With DFT-PBEsol, we obtain for CsK₂Nb₃O₉ (#156) a bulk modulus B of 105 GPa.
Calculations on high-pressure clinoenstatite (MgSiO₃) (#15) ((001) in-plane biaxial strain of -0.75%) with PET-OMat-S (machine-learned potential) yield a V/N of 10 Å³/atom. As measured, unstrained MgSiO3 (Pbca) has a volume of 10.39 Å³/atom (diffraction).
With MACE-MPA-0 (machine-learned potential), we obtain for Sc₂S₂Te (#71) a ΔH_f of -1.7 eV/atom.
Calculations on AgZn2InSe4 (I-42m) with DFT-PBEsol yield a computed band gap of 0.4 eV.
With vdW-DF3-opt1, we obtain for Cu₂ScAlSe₄ (#121) ((001) in-plane biaxial strain of +0.5%) a V/N of 23 Å³/atom.
Calculations on Tl2CuSbS4 (I-42m) with DFT-PBEsol yield a V/N of 27 Å³/atom.
Calculations on LaLuS₃ (#63) with rev-vdW-DF2 yield an average electron effective mass of 0.52 m₀.
With HSEsol, we obtain for SrCu₂In₂ (#139) a computed band gap of 0.0 eV.
Calculations on TaW₄Nb (#164) with DFT-PBEsol yield an in-plane ρ_0 × λ (⊥ c) of 8.413 10⁻¹⁶ Ω m², a c-axis resistivity–mean free path product of 8.190 10⁻¹⁶ Ω m², a Poisson's ratio ν_H in the Hill approximation of 0.311, a polycrystalline longitudinal elastic wave velocity v_l of 5.054 km/s, a speed of sound (shear waves, polycrystal) of 2.647 km/s and a Θ_D (elastic) of 348.5 K.
Calculations on laitakarite (Bi4Se3) (R-3m) (+3% biaxial strain in the (0001) plane, other dimensions held) with SevenNet-0+D3(BJ) (machine-learned potential) yield a strain energy per atom of 14.87 meV per atom and a direction-averaged in-plane stress σ_ip (positive for tension) of 2.452 GPa.
With PET-OMAD-S (machine-learned potential), we obtain for Cu₂InGaSe₄ (#82) a ΔH_f of -0.4 eV/atom.
Calculations on CsCuC2 (P4/mmm) with DFT-PBEsol yield a bulk modulus B of 30 GPa.
With DFT (r2SCAN), we obtain for Rb₃O₄F (#139) a unit cell dimension a of 4.055 Å, a c lattice constant of 19.69 Å, a D_calc of 3.482 g/cm3 and a ⟨d_NN⟩ of 2.038 Å.
Calculations on TlGa₃Al₂P₆ (#156) with DFT (r2SCAN) (remark: without LO-TO splitting) yield a highest optical phonon frequency at Γ of 459 cm-1.
With DFT-PBEsol, we obtain for Hg₇S₃SeTe₃ (#160) a ΔH_f of -0.1 eV/atom.
With DFT-PBEsol, we obtain for FePt (#123) (at the lattice parameters of TaPt) a net spin moment of 1.7 Bohr magnetons per atom. In the lab, unstrained FePt (P4/mmm) shows a net moment of 1.7 μB/atom.
With HISS, we obtain for TlBiS₂ (#160) a V/N of 27 Å³/atom. Experimentally, TlBiS2 (R-3m) has a volume of 26.59 Å³/atom (295 K, diffraction).
Calculations on ZnHgSe₂ (#65) with AM05 yield a ΔH_f of -0.4 eV/atom.
With DFT (r2SCAN), we obtain for Hg₃ZnSe₄ (#160) ((112̄0) in-plane biaxial strain of +1%) an ε_zz (z normal to the (112̄0) plane) of -1.018 %.
With DFT-PBEsol, we obtain for YAgAs (#194) a c-axis resistivity–mean free path product of 10.82 10⁻¹⁶ Ω m².
With PBEsol+DMFT, we obtain for RuCuBi₂O₆ (#146) (at 4 GPa) (remark: not the ground state) a largest lasting magnetic moment of any d shell in the paramagnetic regime of 1.575 μ_B and a largest unscreened (instantaneous) d-shell local moment of 1.969 μ_B.
With PBEsol+SOC, we obtain for TiAgCu (#107) a computed band gap of 0.0 eV.
Calculations on C15 Laves phase TaV₂ with hybrid DFT (HSE06) (remark: without LO-TO splitting) yield a highest optical phonon frequency at Γ of 320 cm-1.
Calculations on Li₄BaP₂ (#166) with DFT-PBEsol yield a computed minimum direct band gap of 1.315 eV.
Calculations on In2S2Se (Immm) (on the lattice of Sc2S2Se) with hybrid DFT (HSE06) yield a computed band gap of 1.1 eV.
Calculations on MgLaAg₂ (#166) with hybrid DFT (HSE06) yield a DOS within ~0.2 eV of E_F of 0.719 states/eV per atom, a Fermi-surface average of v_F of 5.595 10⁵ m/s, a G_Hill of 20.62 GPa, a Young's modulus (Voigt–Reuss–Hill average) of 54.65 GPa, a C11 of 88.47 GPa and a C12 of 41.78 GPa.
With SCAN+rVV10, we obtain for Ti₃STe₅ (#156) a DOS within ~0.2 eV of E_F of 0.423 states/eV per atom.
Calculations on Nb₂ZnC (#194) with DFT-PBEsol yield a V/N of 14 Å³/atom.
Calculations on MgO4 (P2/m) with rVV10 yield a lowest optical phonon frequency at Γ (imaginary shown as negative) of 22.80 cm-1.
With PET-OMat-S (machine-learned potential), we obtain for AuInBi (#186) (remark: without LO-TO splitting) a highest optical phonon frequency at Γ of 116 cm-1.
Calculations on ZnN (#216) with DFT (r2SCAN) yield a V/N of 12 Å³/atom.
Calculations on K₃Bi₃Te₂SSe₃ (#8) with DFT (r2SCAN) yield an average high-frequency dielectric constant of 8.642 and an isotropically averaged refractive index n(λ → ∞) of 2.940.